At the r2SCANh level, monoclinic In3GaTeS3 [Pm] shows a calculated smallest direct gap of 2.088 eV.
At the DD-r2SCANH level, orthorhombic C3H3BrO2 [Cmc21] (under an applied pressure of 1 GPa) shows a calculated smallest direct gap of 5.626 eV and a median energy of the optical transitions of 12.22 eV.
At the GW (G₀W₀@r2SCAN) level, orthorhombic MoO3 [Cmcm] shows a calculated smallest direct gap of 1.564 eV. As measured, MoO3 (orthorhombic alpha-MoO3, Pnma) has a smallest direct gap of 3.2 eV (nanostructure, diffuse reflectance spectroscopy).
According to LDA, tetragonal CsRbWO4 [I-4] (fixed CsRbOsO4 cell) has a calculated smallest direct gap of 4.422 eV.
According to r²SCAN, Ag3P11 [Cm] has a calculated smallest direct gap of 1.404 eV.
According to HSE, an atomically thin sheet of WS2 (isotropic in-plane strain of +0.5%) has a calculated smallest direct gap of 2.175 eV.
At the DD-PBE0 level, Sr2NiPtO6 [P-3m1] (on the lattice of Ba2NiPtO6) shows a calculated smallest direct gap of 2.825 eV.
At the HSE level, zircon-type ScVO4 [I41/amd] (+3% biaxial strain in the (001) plane) shows a calculated smallest direct gap of 4.321 eV, an energy relative to the unstrained cell of 15.56 meV/atom and a mean in-plane stress, positive in tension of 6.815 GPa. Experimentally, unstrained ScVO4 (I41/amd) has an optical gap of 3.49 eV (77 K, lowest band of the luminescence excitation spectrum).
At the HSE level, orthorhombic Al2Se3 [Pna21] (under an applied pressure of 1.5 GPa) shows a calculated smallest direct gap of 1.922 eV. When Al2Se3 (defect wurtzite, P63mc) at ambient pressure is measured, the band gap is 3.1 eV (300 K).
According to SCAN0, trigonal Sn2Mg2SSe3 [P3m1] (fixed Pb2Mg2SSe3 cell) has a calculated smallest direct gap of 2.642 eV.
At the HSE level, Al4ZrGeS10 [Amm2] shows a calculated smallest direct gap of 1.613 eV.
At the HSE06@PBE level, rhombohedral Li4CdP2 [R-3m] shows a calculated smallest direct gap of 2.098 eV.
At the LAK level, BaBiBS4 [C2/m] shows a calculated smallest direct gap of 2.714 eV. Experimentally, BaBiBS4 (C2/m) has a band gap of 2.34 eV (experimental value quoted from Geng et al.).
At the r²SCAN level, tetragonal AgLiWO4 [I-4] shows a calculated smallest direct gap of 3.637 eV.
According to HSE06+D3(BJ), CaIn2S4 [R3m] has a calculated smallest direct gap of 1.826 eV. Measurements on CaIn2S4 (Fd-3m) find an optical gap of 2.03 eV (powder, direct, hydrothermal microspheres, UV-Vis DRS Tauc plot).
At the HSE06+D3 level, C2Cl4N3P [Cmcm] (-0.5% biaxial strain in the (001) plane) shows a calculated smallest direct gap of 4.950 eV and a hole mass (harmonic mean over directions) of 1.752 m_e.